[LDA] L12 FePt3 (space group Pm-3m) (remark: not the ground state): electronic density of states near the Fermi level (within about 0.2 eV) = 1.349 states/eV per atom, Fermi-surface average of vF = 2.845 10⁵ m/s, spin polarisation near the Fermi level = -42.19 %, maximum atom-resolved spin moment = 3.105 μ_B [experimental value: ordered moment 3.3 μB (for Fe, neutron diffraction)]
[HSE06] Lu3O (space group P6_3/mcm, no. 193), under biaxial strain of +0.8% in the (10-10) plane: electronic density of states near the Fermi level (within about 0.2 eV) = 0.624 states/eV per atom, energy difference ΔE with respect to the unstrained lattice = 1.155 meV atom⁻¹, mean in-plane stress σ∥ (positive = tensile) = 1.078 GPa
[HSE06] NpIr2Si2 (space group P4/nmm, no. 129) (remark: not the ground state): electronic density of states near the Fermi level (within about 0.2 eV) = 0.508 states/eV per atom, spin polarisation near the Fermi level = 15.40 %, maximum atom-resolved spin moment = 3.629 μ_B
[PBEsol] Pd5Ag2Te (space group I4mm), +1.2% uniaxial strain along [001]: electronic density of states near the Fermi level (within about 0.2 eV) = 0.498 states/eV per atom, energy difference ΔE with respect to the unstrained lattice = 0.553 meV atom⁻¹, uniaxial tensile stress (negative in compression) = 0.817 GPa
[PBEsol] CsNaMgPb (space group Ama2, no. 40), under uniaxial strain of +0.75% in the [001] direction (remark: doubtful: the average over energy may be far from the value at the Fermi level itself, and can even change the other way): electronic density of states near the Fermi level (within about 0.2 eV) = 0.390 states/eV per atom
[optB88-vdW] ZrTa2C3 (space group I4/mmm, no. 139), under uniaxial strain of +2.4% in the [100] direction, other dimensions fixed: electronic density of states near the Fermi level (within about 0.2 eV) = 0.311 states/eV per atom
[PBEsol] caesium hexafluoroiridate(IV) (space group P-3m1, no. 164): electronic density of states near the Fermi level (within about 0.2 eV) = 0.886 states/eV per atom, spin polarisation near the Fermi level = -98.64 %, Voigt–Reuss–Hill shear modulus = 9.28 GPa, VRH Young's modulus = 24.39 GPa, C11 = 41.76 GPa, C12 = 19.59 GPa
[r2SCAN+rVV10] CuSnBi (space group R-3m, no. 166): electronic density of states near the Fermi level (within about 0.2 eV) = 0.383 states/eV per atom
[r2SCAN] Ti2Co3Rh3 (space group R-3m, no. 166): electronic density of states near the Fermi level (within about 0.2 eV) = 0.983 states/eV per atom
[PBEsol] TbYIn2Al4 (space group P4/mmm, no. 123): electronic density of states near the Fermi level (within about 0.2 eV) = 1.093 states/eV per atom, spin polarisation near the Fermi level = -66.09 %, Voigt–Reuss–Hill shear modulus = 56.12 GPa, VRH Young's modulus = 134.3 GPa, C11 = 142.2 GPa, C12 = 45.58 GPa
[PBEsol] vanadium digermanide (space group P6_222, no. 180), under biaxial strain of +2% in the (0001) plane (remark: doubtful: the average over energy may be far from the value at the Fermi level itself, and can even change the other way): electronic density of states near the Fermi level (within about 0.2 eV) = 0.608 states/eV per atom
[PBEsol] BaTi2AlO6 (space group Cm, no. 8), under uniaxial strain of +2% in the [001] direction, other dimensions fixed: electronic density of states near the Fermi level (within about 0.2 eV) = 0.313 states/eV per atom, spin polarisation near the Fermi level = 80.28 %, maximum atom-resolved spin moment = 0.522 μ_B, energy difference ΔE with respect to the unstrained lattice = 4.353 meV atom⁻¹, uniaxial tensile stress (negative in compression) = 6.682 GPa
[v2-sregTM] VTaSiC3 (space group P3m1, no. 156), under uniaxial strain of +0.5% in the [1-100] direction: electronic density of states near the Fermi level (within about 0.2 eV) = 0.464 states/eV per atom
[r2SCAN+SOC] Pd7Al3 (space group C2/m): electronic density of states near the Fermi level (within about 0.2 eV) = 0.289 states/eV per atom
[PBEsol] Pd5AuIn4 (space group P4/mmm, no. 123), under biaxial strain of +2% in the (100) plane: electronic density of states near the Fermi level (within about 0.2 eV) = 0.352 states/eV per atom, energy difference ΔE with respect to the unstrained lattice = 2.434 meV atom⁻¹, mean in-plane stress σ∥ (positive = tensile) = 1.490 GPa
[LDA] CdPtPd2 (space group P4/mmm, no. 123): electronic density of states near the Fermi level (within about 0.2 eV) = 0.974 states/eV per atom, Fermi-surface average of vF = 3.761 10⁵ m/s
[HSE06] Re7Fe (space group Fm-3m, no. 225): electronic density of states near the Fermi level (within about 0.2 eV) = 0.537 states/eV per atom, spin polarisation near the Fermi level = -4.89 %, maximum atom-resolved spin moment = 2.890 μ_B
[BEEF-vdW] PdNb2S6 (space group C2/m), -1.2% biaxial strain in the (010) plane: electronic density of states near the Fermi level (within about 0.2 eV) = 0.155 states/eV per atom
[HSE06] ZrTaSnSe6 (space group Cm, no. 8), in the unit cell of ZrTaSnS6: electronic density of states near the Fermi level (within about 0.2 eV) = 0.174 states/eV per atom
[PBEsol+SOC] rock-salt cobalt monoxide, under biaxial strain of +0.8% in the (110) plane (remark: not the ground state): electronic density of states near the Fermi level (within about 0.2 eV) = 1.935 states/eV per atom, maximum atom-resolved spin moment = 2.347 μ_B, magnitude of the largest atomic orbital magnetic moment = 0.165 μ_B [experimental value: unstrained CoO (Fm-3m): ordered moment 3.8 μB (for Co, bulk)]
[LDA] Ti2FeIr2PdAl2 (space group P-4m2, no. 115): electronic density of states near the Fermi level (within about 0.2 eV) = 0.538 states/eV per atom, spin polarisation near the Fermi level = 16.43 %, maximum atom-resolved spin moment = 0.547 μ_B
[PBEsol] Cr4Fe2PtNi3 (space group P4mm, no. 99) (remark: doubtful): electronic density of states near the Fermi level (within about 0.2 eV) = 1.262 states/eV per atom, spin polarisation near the Fermi level = 36.31 %, maximum atom-resolved spin moment = 1.390 μ_B
[PBEsol] WRuCu (space group I4mm), +2% biaxial strain in the (110) plane: electronic density of states near the Fermi level (within about 0.2 eV) = 0.925 states/eV per atom, Fermi-surface average of vF = 2.136 10⁵ m/s, energy difference ΔE with respect to the unstrained lattice = 17.10 meV atom⁻¹, mean in-plane stress σ∥ (positive = tensile) = 9.832 GPa
[PBEsol] TaNb3C4 (space group Pm-3m, no. 221): electronic density of states near the Fermi level (within about 0.2 eV) = 0.342 states/eV per atom
[r2SCAN] Ca5In (space group C2/m, no. 12) (remark: doubtful): electronic density of states near the Fermi level (within about 0.2 eV) = 0.839 states/eV per atom
[PBEsol] Pd4Ag3Sn2 (space group C2/m, no. 12): electronic density of states near the Fermi level (within about 0.2 eV) = 0.296 states/eV per atom
[PBEsol] Co3GaAl2In (space group C2/m), -3% biaxial strain in the (001) plane: electronic density of states near the Fermi level (within about 0.2 eV) = 0.539 states/eV per atom, spin polarisation near the Fermi level = 0.46 %, maximum atom-resolved spin moment = 0.298 μ_B, mean in-plane stress σ∥ (positive = tensile) = -11.15 GPa
[PBEsol] In3B2P5 (space group P4/mmm, no. 123): electronic density of states near the Fermi level (within about 0.2 eV) = 0.343 states/eV per atom
[r2SCAN] Ag2Te2S (space group C2/m), -1.5% uniaxial strain along [010]: electronic density of states near the Fermi level (within about 0.2 eV) = 0.417 states/eV per atom, energy difference ΔE with respect to the unstrained lattice = 0.313 meV atom⁻¹, uniaxial tensile stress (negative in compression) = -0.300 GPa
[PBEsol] bcc elemental antimony: electronic density of states near the Fermi level (within about 0.2 eV) = 0.604 states/eV per atom, Fermi-surface average of vF = 14.56 10⁵ m/s
[PBEsol] IrCuAl (space group Imma, no. 74): electronic density of states near the Fermi level (within about 0.2 eV) = 0.437 states/eV per atom
[HSE06] MgZrZn (space group P4/nmm, no. 129), under +4.5% shear between [100] and [001]: electronic density of states near the Fermi level (within about 0.2 eV) = 0.498 states/eV per atom, energy difference ΔE with respect to the unstrained lattice = 8.654 meV atom⁻¹, shear stress = 3.065 GPa